Calculated properties

formula; space group; system; experiment; theory; remark; result
HfZr2TiS8; Pmm2; -; -; DFT-PBEsol; -; atomic volume 18.8 A^3/atom
AlMgO5P; P2_1/c, no. 14; -; "a = 7.111, b = 10.362, c = 5.455 Å (single crystal, single-crystal diffraction, on the paper's own axes); AlMgO5P (α, monoclinic): density 2.708 g/cm³ (298 K, calculated from X-ray cell)"; DFT-PBEsol; -; "lattice parameter a 7.121 Å; b lattice parameter 10.37 Å; c 5.473 Å; theoretical density 2.695 g/cm3; average distance from each atom to its closest neighbor 1.651 Å; cell angle beta (conventional cell) 98.45 °"
Al2B2N3Sb; R3m, no. 160; -; -; PBE+D3(BJ); -; ΔHf -0.49 eV atom⁻¹
PtS2; P-3m1, no. 164; -1% equibiaxial strain in (0001); PtS2 (P-3m1): highest zone-centre phonon 343 cm⁻¹ (film, Raman); MACE-MPA-0+D3(BJ) (machine-learned potential); "doubtful: it relaxed to a cell whose proportions differ from the given one's by over 8%; without LO-TO splitting"; top zone-centre optical mode 329 cm^-1
Cd2MgS2Se; P3m1, no. 156; -; -; DFT-HSE06; -; theoretical lowest direct band-gap energy E_dir 1.990 eV
cubic perovskite BaNbO3; Pm-3m, no. 221; uniaxially strained by +1.5% along [110]; -; DFT-r2SCAN; -; "average DOS within approximately ±0.2 eV of the Fermi level 0.253 states/eV per atom; elastic strain energy 2.231 meV atom⁻¹; stress along the uniaxial loading direction (positive for tension) 3.450 GPa"
LaO6RbSrW; F-43m, no. 216; -; -; DFT-PBE; without LO-TO splitting; top zone-centre optical mode 831 cm^-1
MgAlCH; P4/mmm, no. 123; uniaxially strained by -0.75% along [110]; -; DFT-PBEsol; -; lowest ω_opt(Γ) (< 0 if imaginary) 188.7 cm^-1
HgS5Zn4; I-4m2, no. 119; -; -; DFT (LDA); -; "second-order elastic constant C13 69.88 GPa; second-order elastic constant C33 110.8 GPa; second-order elastic constant C44 42.92 GPa; Hill-averaged Poisson ratio 0.331; longitudinal wave velocity of the polycrystalline aggregate 4.872 km s⁻¹; transverse wave speed cT in a polycrystalline solid 2.450 km s⁻¹"
CoFe2; Fmmm, no. 69; +0.75% equibiaxial strain in (010); -; DFT-PBEsol; -; "longest Co–X distance (X = first-shell neighbor) 2.431 Å; relative change in the (010) interplanar spacing -0.562 %"
Pd2PtCo3O6; C2/m; at 5 GPa; -; DFT-PBE; -; "longest Pt–X distance (X = first-shell neighbor) 1.992 Å; volume change -2.285 %"
PtPb3Se3Te; P4/mmm; -; -; DFT-PBEsol; -; atomic volume 26.1 A^3/atom